Compound, Symmetry, Case, Theory, Remark, Result, measured
ZnV₂O₆, C2/m, -, HSEsol, -, calculated band-gap energy 4.14 eV, "band gap 2.09 eV (powder, diffuse reflectance)"
CsNaZnGeP4, I-4, face: (0 0 1), "r2SCAN+rVV10, with faces that a learned potential relaxed and DFT didn't", -, "E_f (5 nm NP, from slabs relaxed by MLIP, not DFT) -0.255 eV atom⁻¹", -
HgBeSe₂, I-42d, Li-for-Be substitution, "derived from HSE06, and from the study of a defect (r2SCAN, against HSE06's band edges)", -, energy separation between the dopant's acceptor level and the closer band edge 0.09 eV, -
Sc₂Hf₂ZrCoNi₄Sn₅, C2, -, r²SCAN, -, crystal density 8.24 g/cm3; decomposition energy ΔE_d (compound minus competing phases) 31 meV atom⁻¹; cohesive energy per atom 5.01 eV atom⁻¹; density of states at the Fermi energy 0.42 per eV per atom, -
Hf₂TaNbC₄, I-4m2, -, r²SCAN, -, B_0 286 GPa, -
CaPt(CN)₄, I4/m, -, r2SCAN+rVV10, -, crystal density 3.05 g/cm3; decomposition energy ΔE_d (compound minus competing phases) 269 meV atom⁻¹; cohesive energy per atom 6.00 eV atom⁻¹, -
Hf₂W₃Os, R-3m, -, r²SCAN, -, heat of formation -0.25 eV atom⁻¹, -
CuHg₃, P6₃/mcm, -, r2SCAN+D3, -, modulus of elasticity in shear 11.5 GPa; modulus of elasticity 31.9 GPa, -
Sr₂HfZrO₆, P2₁/c, -, r²SCAN, -, B_0 163 GPa, -
GaO, Pbca, N on O's site, "r2SCAN, against HSE06's band edges", -, acceptor energy level E_A measured from the top of the valence band 1.12 eV; depth of the deepest CTL from the closest band edge 1.12 eV, -
AgBr, Cmcm, -, rev-vdW-DF2, -, total magnetic moment per atom 0.00 μB per atom, -
NiPt6Ga2, C2/m, -, r²SCAN, -, B_0 218 GPa, -
Rh5AsP2, I4/mmm, -, r²SCAN, -, crystal density 8.65 g/cm3; decomposition energy ΔE_d (compound minus competing phases) 53 meV atom⁻¹; cohesive energy per atom 5.32 eV atom⁻¹; density of states at the Fermi energy 0.36 per eV per atom, -
NiGeSi₃B₂₈As₃₀, Cm, -, r²SCAN, -, mean atomic volume 14.1 Å^3/atom, -
NaCaP, P-62m, -, r²SCAN, -, heat of formation -0.97 eV atom⁻¹, -
BaSrC₃, P-1, -, r²SCAN, -, heat of formation -0.13 eV atom⁻¹, -
Cs₂Dy₂SeS₃, R-3m, -, r2SCAN+rVV10, -, heat of formation -2.13 eV atom⁻¹, -
CsAg₇Bi₈F₃₂, Imm2, (112) slab, r²SCAN, -, surface energy 0.30 J m-2, -
KNbSe₂, Cm, -, r2SCAN+rVV10, -, modulus of elasticity in shear 33 GPa; modulus of elasticity 84 GPa, -
Cu₂MgTe₂, P-3m1, -, r²SCAN, -, total magnetic moment per atom 0.00 μB per atom, -
Al₂SbAs, R3m, -, DD-RSH-CAM with spin-orbit coupling, -, calculated E_g^dir − E_g (DD-RSH-CAM) 0.00 eV, -
SrTa2O6, P-31m, -, HSE, -, calculated E_g^dir 6.10 eV; calculated band gap with SOC 6.06 eV; crystal density 6.95 g/cm3; decomposition energy ΔE_d (compound minus competing phases) 16 meV atom⁻¹, "SrTa2O6 (orthorhombic, Pnma): band gap 4.4 eV; SrTa2O6 (phase not stated): band gap 4.4 eV (powder)"
Ti₅S₆, P-3m1, -, r2SCAN+rVV10, the magnetic order is undecided, total magnetic moment per atom 0.00 μB per atom, -
Co3Ni2Ga4Ge2, Immm, -, r²SCAN, -, heat of formation -0.18 eV atom⁻¹, -